Cd$_4$Hg$_2$S$_3$Se$_3$ (P3m1, trigonal), in the Hg$_2$Zn$_4$S$_3$Se$_3$ lattice; SOGGA; calculated lowest direct bandgap: 0.205 eV
MoSi (Cmcm); mBEEF; mean density of states in a window of roughly ±0.2 eV centred on E$_F$: 0.399 states/eV per atom; average v$_F$: 3.558 10⁵ m/s
CoMn (Pmma, orthorhombic); optB86b-vdW (remark: without LO-TO splitting); highest optical phonon frequency at Γ: 316 cm⁻¹
ordered Mg$_{0.75}$Zn$_{0.25}$Cl$_2$ (C2, monoclinic); DFT (r2SCAN) (remark: doubtful: it relaxed to a cell whose proportions differ from the given one's by over 8%); mean electronic dielectric constant ε$_∞$: 2.427; long-wavelength refractive index n$_∞$ averaged over polarisation directions: 1.558
ZnPtNb (P$\bar{6}$m2, hexagonal); DFT (PBEsol) (remark: without LO-TO splitting); highest optical phonon frequency at Γ: 244 cm⁻¹
L12 AlTi$_3$; DFT (LDA); calculated band gap E$_g$: 0.00 eV; vs experimental value: AlTi3 (P63/mmc): band gap = 0 eV (metallic, no gap)
NbH (Cccm, orthorhombic); DFT (r2SCAN); mean density of states in a window of roughly ±0.2 eV centred on E$_F$: 0.257 states/eV per atom; average v$_F$: 6.548 10⁵ m/s; orientationally averaged unscreened plasma frequency: 5.755 eV; direction-averaged ρλ: 11.32 10⁻¹⁶ Ω m²
chalcopyrite SnZnN$_2$, (001) plane strained biaxially by -0.5%; DFT (PBEsol) (remark: without LO-TO splitting); highest optical phonon frequency at Γ: 644 cm⁻¹
Rb2HfCl4Br2 (I4/mmm); RS-DDH; calculated band gap E$_g$: 6.33 eV
YScIn (P4/nmm); DFT (PBEsol); E$_f$: -0.38 eV per atom
LiSbS$_2$ (Pnma, orthorhombic); rVV10; bulk modulus: 34 GPa
wurtzite ZnS (P6$_3$mc, hexagonal); PBEsol+U; static dielectric constant: 8.3; vs experimental value: ZnS (cubic, F-43m): static permittivity = 8.4
MgBaPH (P6$_3$mc, hexagonal); WC (remark: without LO-TO splitting); highest optical phonon frequency at Γ: 1132 cm⁻¹
C11b Ni$_2$Ta; hybrid DFT (HSE06); E$_f$: -0.32 eV per atom
In3GaSeS3 (Pm), -1% biaxial strain in the (001) plane; TASK; calculated lowest direct bandgap: 2.637 eV
Al$_2$BaO$_4$ (C2, monoclinic); DFT (r2SCAN); volume per atom: 14.9 A^3/atom; vs experimental value: Al2BaO4 (P6322): volume = 14.82 Å³/atom (diffraction)
Au$_4$V$_3$Nb (I4/mmm, tetragonal); DFT (PBEsol) (remark: doubtful); bulk modulus: 176 GPa
CsLiCdS2 (P3m1); MS1; calculated lowest direct bandgap: 2.142 eV
ZnCuNiZr (F$\bar{4}$3m, cubic); DFT (PBEsol); Debye temperature Θ$_D$ from the average sound velocity: 282.1 K
Zn$_3$FeZr$_2$ (R$\bar{3}$m, rhombohedral); DFT (PBEsol); bulk modulus: 123 GPa
Cu$_2$Ba (Fd$\bar{3}$m, cubic); DFT (r2SCAN); calculated band gap E$_g$: 0.00 eV
KBaSeCl (P4/mmm); rSCAN; calculated lowest direct bandgap: 2.651 eV
Ba2Cd6BiSb (Amm2), on the lattice of Ba2In6BiSb; BLYP; mean density of states in a window of roughly ±0.2 eV centred on E$_F$: 0.247 states/eV per atom
GaAl3N4 (P-43m), -1.5% biaxial strain in the (111) plane; hybrid DFT (HSE06); calculated band gap E$_g$: 4.61 eV; vs experimental value: GaAl3N4 (alloy, P63mc): band gap = 5.2 eV (film, doped, 295 K, photoluminescence)
Al3Te2Se (C2/m); DFT (PBEsol); mean density of states in a window of roughly ±0.4 eV centred on E$_F$: 0.399 states/eV per atom; frequency of the highest optical mode at Γ in the computed cell: 292.0 cm⁻¹
GaAl$_2$P$_3$ (R3, rhombohedral); hybrid DFT (HSE06); calculated band gap E$_g$: 2.41 eV
ZnSb$_2$ (I4$_1$22, tetragonal); DFT (PBEsol) (remark: without LO-TO splitting); highest optical phonon frequency at Γ: 166 cm⁻¹
K2ZnGeCl6 (R3); DFT (r2SCAN) (remark: without LO-TO splitting); highest optical phonon frequency at Γ: 347 cm⁻¹
ZnSr$_2$BaSi$_2$O$_8$ (P$\bar{3}$m1, trigonal), (11$\bar{2}$0) plane strained biaxially by -1.5%; PET-OMat-S+D3(BJ) (machine-learned potential); volume per atom: 13.1 A^3/atom
Al$_2$B$_4$N$_3$P$_3$ (C222, orthorhombic), -1.5% [100] uniaxial strain; DFT (PBEsol); calculated band gap E$_g$: 0.27 eV
Cs2KRbAu4Se4 (Imm2), +2% uniaxial strain along [100]; MACE-MPA-0 (machine-learned potential) (remark: doubtful: it relaxed to a cell whose proportions differ from the given one's by over 8%); energy relative to the unstrained structure: 1.526 meV atom⁻¹; uniaxial stress σ (positive in tension): 0.618 GPa
ZrHfS$_3$Te (Cm, monoclinic), (100) plane strained biaxially by +0.75%; rVV10 (remark: without LO-TO splitting); highest optical phonon frequency at Γ: 294 cm⁻¹